| Formula | Symmetry | System | Functional | Remark | Result | expt. |
|---|---|---|---|---|---|---|
| ClFNa₆O₈Se₂ | Fm3̄m | - | SevenNet-l3i5 (machine-learned potential) | - | ΔE_f -1.58 eV/atom | - |
| Rb4ZnHgCl8 | Pm | on the lattice of Cs4ZnHgCl8 | r2SCAN meta-GGA | - | calculated VBM–CBM gap 3.53 eV | - |
| HgS₄Se₂Zn₅ | Cm | - | PBE+D3 | doubtful: it includes the strain energy of another functional's geometry | ΔE_f -0.77 eV/atom | - |
| NiPtV | Pmmm | -3% (001) biaxial strain | DFT (PBEsol) | - | V/N 12.2 Å^3/atom | - |
| BiSb₂ScSe₂Te₄ | - | two-dimensional (2D) nanosheet, uniaxial ε = +1.5% along the shortest lattice translation | DFT (PBE) | doubtful | EA 4.65 eV | - |
| NbO₁₀PTa₂ | Pm | - | r2SCAN meta-GGA | - | directional harmonic mean hole mass ⟨1/m_h*⟩⁻¹ 1.852 m_0 | - |
| AlGa₃N₄ | Pm | -3% (001) biaxial strain | DFT (PBEsol) | - | calculated direct band gap 2.548 eV | AlGa3N4 (alloy, P63mc): band gap 3.95 eV (film, 106 nm, 300 K, spectroscopic ellipsometry) |
| wurtzite mercuric telluride | P6₃mc | - | Stillinger-Weber (force field) | - | V/N 33.7 Å^3/atom | HgTe (F-43m): volume 34.01 Å³/atom (diffraction) |
| CGePb₂ | P4̄m2 | - | PET-OMAD-S (machine-learned potential) | - | G_Hill 19.50 GPa; E_VRH 52.57 GPa; elastic constant C11 85.10 GPa; elastic constant C12 39.49 GPa; elastic constant C13 48.46 GPa; elastic constant C33 76.49 GPa | - |
| Cd₃Mg₃O₈Zn₂ | Pmm2 | -3% (001) biaxial strain | r2SCAN meta-GGA | - | directional harmonic mean hole mass ⟨1/m_h*⟩⁻¹ 1.777 m_0; strain energy E_s 18.34 meV/atom; mean in-plane normal stress in the tension-positive convention -9.016 GPa | - |
| rutile HfO2 | P42/mnm | - | DFT (PBEsol) | - | calculated VBM–CBM gap 3.92 eV | HfO2 (phase not stated): band gap 5.8 eV |
| LaSc2BO6 | R32 | - | DFT (PBE) | doubtful | conduction-band effective mass 2.93 m_0 | - |
| CeGd₃O₄ | Amm2 | at 15 GPa | DFT (PBE) | - | DOS at E_F 0.781 states/eV per atom; spin polarisation near the Fermi level -22.12 %; largest on-site spin moment 6.795 μB | - |
| Li2TiO3 | Immm | +2.25% shear strain between [001] and [100] | DFT (PBEsol) | - | mean NN distance 1.969 Å; minimum distance from O to its nearest neighbors 1.959 Å; maximum distance from O to its first-shell neighbors 2.221 Å | - |
| CoMoTi₂ | P2/m | - | EAM (force field) | - | bulk modulus B 130 GPa | - |
| Ge₂O₆SnTi | I4mm | at 6 GPa | r2SCAN meta-GGA | - | calculated direct band gap 2.969 eV | - |
| InTe | Fm-3m | -0.5% biaxial strain in the (001) plane | SevenNet-0 (machine-learned potential) | without LO-TO splitting | ω_max(Γ) 56 1/cm | - |
| HfO₄V | Pmmn | at 8 GPa | DFT (PBE) | - | largest on-site spin moment 1.275 μB | - |
| NaBiO2 | P21/m | - | r2SCAN meta-GGA | doubtful: it includes the strain energy of another functional's geometry | ΔE_f -1.37 eV/atom | - |
| HfV2Nb2N5 | R3m | - | LAK | - | N(E) within ~0.2 eV of E_F 0.587 states/eV per atom | - |
| Co₂O₇Si₂Tl₂ | Ama2 | - | PBE+U | - | largest on-site spin moment 2.700 μB | - |
| MoSSe | P-3m1 | - | PBE0@PBE | - | calculated direct band gap 2.784 eV | - |
| rock salt lead(II) selenide | Fm3̄m | -0.5% (111) biaxial strain | MACE-MPA-0 (machine-learned potential) | - | strain energy E_s 0.284 meV/atom; mean in-plane normal stress in the tension-positive convention -0.301 GPa | - |
| C40 CrSi2 | P6222 | - | DFT (PBEsol) | without LO-TO splitting | ω_max(Γ) 482 1/cm | highest zone-centre phonon 456 cm⁻¹ (the highest Raman-active mode, at 295 K, by Raman spectroscopy, on a single crystal) |
| O₆Sr₂TiZr | P4/mmm | - | SCAN | doubtful: it includes the strain energy of another functional's geometry | ΔE_f -3.57 eV/atom | - |
| AsBGaN | P6̄m2 | +2% uniaxial deformation along [112̄0], cell otherwise fixed | PET-OMAD-S+D3(BJ) (machine-learned potential) | - | strain energy E_s 7.193 meV/atom; uniaxial stress σ (positive in tension) 7.256 GPa | - |
| MgO₂Zn | P3m1 | - | DFT (PBE) | - | lowest optical-branch frequency at the BZ center (negative for an imaginary mode) 129.7 1/cm; one-third of the trace of the high-frequency dielectric tensor 3.767; direction-averaged n(0) 1.941 | - |
| hafnium zirconate | R3̄m | at 2 GPa | PET-OMat-S (machine-learned potential) | - | V/N 10.9 Å^3/atom | - |
| MoCo2B4 | Immm | -3% biaxial strain in the (010) plane | DFT (PBEsol) | - | N(E) within ~0.2 eV of E_F 0.253 states/eV per atom; strain energy E_s 32.65 meV/atom; mean in-plane normal stress in the tension-positive convention -22.27 GPa | - |
| PbSi3C4 | P3m1 | -0.75% uniaxial strain along [11-20] | DFT (PBEsol) | doubtful: the gap is so narrow that the bands may be crossed or inverted | calculated direct band gap 0.994 eV | - |
| BaInScSi₂ | Cmmm | - | DFT (PBE) | - | V/N 25.2 Å^3/atom | - |
| titanium orthosilicate | Cmmm | - | AM05 | - | conduction-band effective mass 0.83 m_0 | - |